formula & space group & case & theory & remark & result & measured \\
\hline
monoclinic In$_{6}$Se$_{7}$ & P2$_{1}$/m & biaxially strained by -1.5% in the (100) plane & DFT (PBEsol) & - & energy relative to the unstrained cell 2.591 meV/atom; mean in-plane stress, positive in tension -1.083 GPa & - \\
orthorhombic GaAl$_{2}$As$_{3}$ & Imm2 & -1.2% uniaxial deformation along [100] & DFT (PBEsol) & - & lattice constant a 3.978 Å; lattice constant b 12.07 Å; lattice constant c 5.712 Å; density 4.220 g/cm³; mean distance to the nearest neighbour 2.454 Å; shortest distance from Ga to its first shell of neighbours 2.458 Å & - \\
rhombohedral GaInAsBi & R3m & - & DFT-LDA & doubtful & shear modulus (Hill average) 24.01 GPa; Young's modulus (Hill average) 62.32 GPa; elastic constant C11 86.92 GPa; elastic constant C12 36.93 GPa; elastic constant C13 29.13 GPa; elastic constant C33 98.67 GPa & - \\
cubic GeFe$_{2}$O$_{4}$ & Fd$\bar{3}$m & (110)-plane biaxial strain: +2.4%, cell clamped out of plane & MACE-MPA-0 (machine-learned potential) & - & energy relative to the unstrained cell 13.95 meV/atom; mean in-plane stress, positive in tension 7.978 GPa & - \\
ZnO & - & -0.8% uniaxial deformation along [1$\bar{1}$00] & MACE-MPA-0 (machine-learned potential) & without LO-TO splitting & highest zone-center phonon 506 cm-1 & unstrained ZnO (P63mc): highest zone-centre phonon = 551.7 cm⁻¹ (single crystal, 10 K, inelastic neutron scattering) \\
rhombohedral TiTaC$_{2}$ & R$\bar{3}$m & - & rSCAN & - & density of states within about 0.2 eV of the Fermi level 0.286 states/eV per atom; mean Fermi velocity 7.065 10⁵ m/s & - \\
GaP & - & cell parameters taken from AlP & GW (G0W0 from PBE) & - & calculated band gap 2.13 eV & unstrained GaP (cubic, F-43m): band gap = 2.26 eV (300 K) \\
hexagonal Li$_{2}$Zn & P6/mmm & - & DFT (PBEsol) & - & volume 14.7 Å³/atom & - \\